[r2SCAN+DMFT at 600 K] Ru2Tl2O7 pyrochlore, double counting: following, bands: r2scan, kelvin: 600: relative change in ρ at one-tenth of the assumed scattering rate = 10 %, S²σ (paramagnetic, DMFT, T = 600 K) = 0.6 μW/(cm K²), paramagnetic-state electron thermal conductivity at 600 K from dynamical mean-field theory = 4.4 W/mK
[r2SCAN meta-GGA] bismuth oxide (Bi2O3) (Fd-3m): volume = 18.1 Å3/atom [lab value: Bi2O3 (P-421c): volume = 16.91 Å³/atom (diffraction)]
[r2SCAN meta-GGA] copper chloride (CuCl2) (Pbca): volume = 22.3 Å3/atom [lab value: CuCl2 (C2/m): volume = 21.92 Å³/atom (diffraction)]
[r2SCAN+rVV10] spinel Al2MgS4: volumetric mass density = 2.62 g/cc, formation energy ΔEcp relative to the most competing phases = 16 meV atom⁻¹, cohesive energy of the solid = 4.48 eV per atom
[r2SCAN meta-GGA] Ti5Sn3 intermetallic (P6_3/mcm): volume = 19.0 Å3/atom [lab value: volume = 19.13 Å³/atom (diffraction)]
[r2SCAN meta-GGA] strontium vanadium oxide (SrVO3) (C222_1): heat of formation = -2.98 eV per atom
[r2SCAN meta-GGA] thallium barium oxide (TlBaO3) (Imma): volumetric mass density = 8.20 g/cc, formation energy ΔEcp relative to the most competing phases = 149 meV atom⁻¹, cohesive energy of the solid = 4.02 eV per atom, DOS at the Fermi level = 0.28 per eV per atom
[r2SCAN, intrinsic part, bands filled at 300 K] ScIr3Te2 (P-3m1): spin Hall conductivity σSH from the r2SCAN meta-GGA = 439 ħ/e S/cm, r²SCAN intrinsic SHC for a spin current polarized along its flow direction = 249 ħ/e S/cm
[r2SCAN+rVV10] TiTeSe (P3m1): heat of formation = -1.08 eV per atom
[r2SCAN, at 300 K with vibrations] Si6BAs (R3m): mean atomic volume at room temperature (r²SCAN, lattice vibrations included) = 18.47 Å3/atom
[HSE06 hybrid DFT] Li2GeSe3 (Cmc21): computed bandgap = 2.57 eV
[r2SCAN meta-GGA] rubidium magnesium titanium bromide (Rb3MgTiBr9) (P6_3): volume = 32.6 Å3/atom
[HSE06 hybrid DFT] Ba4MgGe2N6 (Fddd): computed bandgap = 2.82 eV
[r2SCAN+U with independent particles and HSE06's gap] nickel titanium oxide (Ni5Ti3O12) (R3), gap: HSE06, wavelength: 589, thickness: 200: polarization-dependent absorption edge shift = 0.00 eV, optical absorption coefficient α at 589 nm = 22.29 per μm, photovoltaic efficiency limit for an absorber thickness of 200 nm = 22.2 %, high-frequency dielectric constant ε∞ in the independent-particle approximation = 6.82
[r2SCAN meta-GGA] lithium barium aluminum sulfide (LiBa2AlS4) (P2_1/m): magnetic moment = 0.00 μB per atom
[r2SCAN meta-GGA] hafnium titanium niobium nitride (Hf2TiNbN4) (R-3m): computed bandgap = 0.00 eV
[r2SCAN meta-GGA] Ca5Sm2Rh intermetallic (R-3m): volume = 38.8 Å3/atom
[G₀W₀@r2SCAN] Zn2GaAl intermetallic (R3m): G0W0 electron lifetime at 2 eV = 14.0 fs, G₀W₀ IMFP for 2 eV electrons = 21.6 nm, G₀W₀ IMFP for 5 eV electrons = 4.6 nm, hot-hole lifetime at 2 eV (G0W0) = 13.5 fs, hole IMFP at 2 eV (G0W0) = 17.3 nm
[r2SCAN+rVV10] Bi4Te5S (R-3m): shear modulus = 19 GPa, Young's modulus = 46 GPa
[r2SCAN+rVV10] indium aluminum bismuth antimonide (InAl2BiSb2) (P3m1), (01-13) surface plane (remark: perhaps lowered by a distortion): surface formation energy = 0.64 J/m^2
[r2SCAN meta-GGA] barium zirconium oxide (Ba2Zr7O16) (R-3): shear modulus = 86 GPa, Young's modulus = 224 GPa
[r2SCAN+rVV10] SnCuNiMg2Sb (R3m): compression modulus = 84 GPa
[r2SCAN meta-GGA] HfGeCl6 (R3), (0001) surface plane: surface formation energy = 0.02 J/m^2
[r2SCAN+rVV10] InSbSi2Se6 (P-31c): volumetric mass density = 4.95 g/cc, formation energy ΔEcp relative to the most competing phases = 14 meV atom⁻¹, cohesive energy of the solid = 3.62 eV per atom